Computed values

Crystal, Symmetry, Case, Method, Incompressibility [GPa], expt.
Hf₄CN₃, R3̄m, -, r2SCAN meta-GGA, 271, -
PaSmO₄, I4₁/amd, non-spin-polarized, r2SCAN meta-GGA, 208, -
AgTe2, Pa-3, -, r²SCAN+rVV10, 50, -
SnTe5, P2/m, -, DFT (PBEsol), 45, -
GaTi₆C₄, Cmcm, -, r2SCAN meta-GGA, 197, -
Mn3Ga2O8, C2/m, -, r2SCAN meta-GGA, 176, -
NiTiTeO6, R3, -, r²SCAN+U, 149, -
GaCdSbS, R3m, -, r2SCAN meta-GGA, 55, -
β-BiFeO3, Pnma, -, r²SCAN+U, 181, "BiFeO3 (R3c): bulk modulus = 100 GPa (powder, synchrotron XRD in a diamond anvil cell at room temperature)"
NbSbO₅, C2/c, -, r2SCAN meta-GGA, 203, -
Sb₂Te₃, Pnma, -, r²SCAN+rVV10, 24, "Sb2Te3 (alpha, rhombohedral, R-3m): bulk modulus = 36.1 GPa (powder, equation of state from earlier experiments)"
spinel Rh₂ZnO₄, -, -, r2SCAN meta-GGA, 201, -
InBiSeS₂, Pnma, -, r2SCAN meta-GGA, 29, -
Pb₆CaSr, P4/mmm, -, r2SCAN meta-GGA, 41, -
brucite MgO₂H₂, -, -, r²SCAN+rVV10, 61, "bulk modulus = 39.6 GPa (brucite (CdI2-type, trigonal), 300 K, synchrotron powder X-ray diffraction under pressure)"
MgNa₂Cl₄, Pbam, -, r2SCAN meta-GGA, 30, -